Calculated properties

We ran hybrid DFT (HSE06) on trigonal ordered GaP0.5Sb0.5 in P3m1 (P3m1 order with 50% unlike pairs) (remark: doubtful: it includes the strain energy of another functional's geometry) and found that its total energy with respect to the P3m1 configuration with 25% unlike-atom pairs is 3.362 meV/atom. When orthorhombic Sc3Hf2ZrRu3Ir3 in Imm2 is calculated with DFT-PBEsol, the D(E) averaged from about 0.4 eV below to about 0.4 eV above EF is 0.327 states/eV per atom. We ran DFT-PBEsol on rhombohedral ordered Ca0.5Ba0.5InCl3 in R3 and found that its formation energy per atom is -1.79 eV per atom. When cubic Li3Sn in Fm-3m is calculated with DFT (LDA), the C44 is 41.00 GPa, the polycrystalline Poisson's ratio ν (Hill average) is 0.226, the longitudinal acoustic velocity (polycrystalline average) is 4.273 km/s, the polycrystalline shear wave velocity is 2.544 km/s and the Debye temperature ΘD from the average sound velocity is 329.6 K. We ran HSE06+D3 on C7H5NO5 in P-1 (-0.8% biaxial strain in the (100) plane) and found that its lattice constant a is 5.132 Å, its cell length b is 8.725 Å, its length of lattice vector c is 9.220 Å, its volumetric mass density is 1.719 g/cm^3, its avg. NN distance rNN is 1.151 Å and its shortest bond length from C to its first coordination sphere is 1.078 Å. Measurements on C7H5NO5 (P-1) find a = 5.125, b = 8.776, c = 9.267 Å (single crystal, 120 K, single-crystal diffraction, on the paper's own axes). When triclinic AlTeF in P-1 is calculated with PET-MAD-S 1.6+D3(BJ) (machine-learned potential), the average volume per atom is 22.6 Å3/atom. When tetragonal Ba2InO3F in P4/nmm is calculated with hybrid DFT (HSE06), the lattice constant a is 4.174 Å, the length of lattice vector c is 13.94 Å, the volumetric mass density is 6.241 g/cm^3 and the avg. NN distance rNN is 2.339 Å. When rhombohedral Ni2RuTaO6 in R3 is calculated with DFT (r2SCAN), the average volume per atom is 10.5 Å3/atom. We ran HISS on orthorhombic V4O9 in Pnma (+1% uniaxial strain along [010]) and found that its largest local spin magnetic moment μ_spin is 0.830 Bohr magnetons, its energy difference ΔE with respect to the unstrained lattice is 1.033 meV/atom and its uniaxial stress (tension positive) is 2.878 GPa. We ran rVV10+SOC on tetragonal NbCoSe2 in P-4m2 and found that its magnetic moment per atom is 0.10 μB per atom. We ran hybrid DFT (HSE06) on rhombohedral NiCdF6 in R-3 (+1% uniaxial strain along [0001]) and found that its average volume per atom is 13.0 Å3/atom. When orthorhombic TiMoCo5Pt in Pmm2 is calculated with DFT (r2SCAN), the volumetric mass density is 11.11 g/cm^3, the avg. NN distance rNN is 2.501 Å, the lattice constant a is 3.579 Å, the cell length b is 3.637 Å, the length of lattice vector c is 7.277 Å and the avg. NN distance at the Mo site (12 neighbors) is 2.548 Å. When tetragonal MoIr5Si4 in P4/mmm is calculated with DFT (r2SCAN), the D(E) averaged from about 0.2 eV below to about 0.2 eV above EF is 0.382 states/eV per atom. When tetragonal CsRb2ReO4 in I-42m is calculated with DFT (r2SCAN) (remark: doubtful), the mh* (harmonic average over directions) is 3.140 m_0. When monoclinic Ru2CuAl6 in C2/m (C2/m order) is calculated with r2SCAN+SOC, the average volume per atom is 16.4 Å3/atom. We ran PBEsol+SOC on tetragonal Co3NiCu2 in P4mm (+1% biaxial strain in the (001) plane) and found that its D(E) averaged from about 0.2 eV below to about 0.2 eV above EF is 0.969 states/eV per atom, its largest local spin magnetic moment μ_spin is 1.610 Bohr magnetons and its magnitude of the largest atomic orbital magnetic moment is 0.081 Bohr magnetons. When MgZrCu in P4/nmm is calculated with PET-OMat-S (machine-learned potential), the C44 is 45.80 GPa, the polycrystalline Poisson's ratio ν (Hill average) is 0.257, the longitudinal acoustic velocity (polycrystalline average) is 4.712 km/s, the polycrystalline shear wave velocity is 2.696 km/s and the Debye temperature ΘD from the average sound velocity is 335.0 K. We ran MACE-MPA-0 (machine-learned potential) on Er3GaO in Pm-3m and found that its longitudinal acoustic velocity (polycrystalline average) is 3.984 km/s, its polycrystalline shear wave velocity is 2.238 km/s and its Debye temperature ΘD from the average sound velocity is 271.2 K. We ran PET-OMat-S (machine-learned potential) on NbRu5Al4 in P4/mmm and found that its polycrystalline shear modulus in the Voigt-Reuss-Hill approximation is 99.88 GPa, its Young's modulus (Voigt–Reuss–Hill average) is 256.9 GPa, its C11 is 318.2 GPa, its C12 is 142.8 GPa, its C13 is 137.3 GPa and its C33 is 328.8 GPa. We ran rSCAN on hexagonal ordered SrAuP0.5As0.5 in P-6m2 (+2.4% uniaxial strain along [11-20]) and found that its energy difference ΔE with respect to the unstrained lattice is 5.133 meV/atom and its uniaxial stress (tension positive) is 2.888 GPa. We ran DFT-PBEsol on tetragonal CsCuBr3 in I4/mmm (+2.4% uniaxial strain along [001], other dimensions held) and found that its energy difference ΔE with respect to the unstrained lattice is 1.174 meV/atom and its uniaxial stress (tension positive) is 0.588 GPa. When triclinic C12H12N2Te2 in P-1 (at 4 GPa) is calculated with HSE06+D3(BJ), the calculated bandgap is 1.83 eV. When rhombohedral Rb2ZrI3Br3 in R-3m (at 2 GPa) is calculated with DD-r2SCANH, the calculated Eg^dir is 3.372 eV. When Pb2Sn6Se7S in Cm is calculated with PBEsol0, the calculated Eg^dir is 1.640 eV.